{"formula": "D019 Ti3Sn", "case": "(10-10) face, 5.1 Å film", "xc": "HSE", "density of states within about 0.2 eV of the Fermi level [states/eV per atom]": 1.135}
{"formula": "TaNi14Zn", "sg": "P4/mmm", "case": "neutral vacancy on the Ni sublattice (site 4 of 5), 32-atom cell, from the pure elements", "xc": "PET-OMat-S (machine-learned potential)", "formation energy [eV]": 1.2}
{"formula": "Ir3PtGe4", "sg": "Pm", "case": "Ru atom occupying an Ir lattice site (site 1 of 3), 1 in 12", "xc": "rev-vdW-DF2", "density of states within about 0.4 eV of the Fermi level [states/eV per atom]": 0.406}
{"formula": "LiTi3O6", "sg": "R3", "case": "neutral vacancy on the Ti sublattice (site 1 of 3), 40-atom cell", "xc": "mBEEF", "net spin moment of the cell [μB]": 0.000, "largest spin moment on one atom [μB]": 0.002}
{"formula": "Cs2PdBi2", "sg": "Cmcm", "case": "(010) surface, 22.7 Å film", "xc": "r²SCAN+D3(BJ)", "ionization energy [eV]": 2.4}
{"formula": "Cs2PdI2Cl4", "sg": "I4/mmm", "xc": "HSE", "volume [Å³/atom]": 35, "measured": "volume = 33.15 Å³/atom (diffraction)"}
{"formula": "YSc2S3", "sg": "P-3m1", "case": "(11-20) surface, 3.7 Å film", "xc": "DFT-LDA", "remark": "doubtful: it includes the strain energy of another functional's geometry", "surface energy [J/m2]": 1.3}
{"formula": "stannite Cu2CdGeSe4", "sg": "I-42m", "case": "Cr atom occupying a Ge lattice site, 1 in 5", "xc": "r²SCAN0", "computed widest gap near the Fermi level [eV]": 1.353, "computed gap between filled and empty levels [eV]": 1.353, "net spin moment of the cell [μB]": 2, "largest spin moment on one atom [μB]": 2.985, "measured": "undoped Cu2CdGeSe4 (I-42m): band gap = 1.14 eV (powder, external quantum efficiency edge)"}
{"formula": "SrNbO3", "sg": "I4/mcm", "case": "neutral O interstitial, 30-atom cell", "xc": "GGA-PBEsol", "density of states within about 0.4 eV of the Fermi level [states/eV per atom]": 0.226}
{"formula": "TiPd", "sg": "P4/mmm", "case": "(110) face, 9.9 Å film", "xc": "HSE", "remark": "doubtful: it includes the strain energy of another functional's geometry", "surface energy [J/m2]": 2.0}
{"formula": "ordered Sr3In0.5Al0.5", "sg": "I4/mmm", "xc": "DFT-LDA", "density of states within about 0.2 eV of the Fermi level [states/eV per atom]": 1.056}
{"formula": "ZnN6", "sg": "P1", "case": "neutral Ag at an interstitial site, 28-atom cell, Zn-rich", "xc": "DFT-LDA", "remark": "doubtful: it includes the strain energy of another functional's geometry", "formation energy [eV]": 2.2}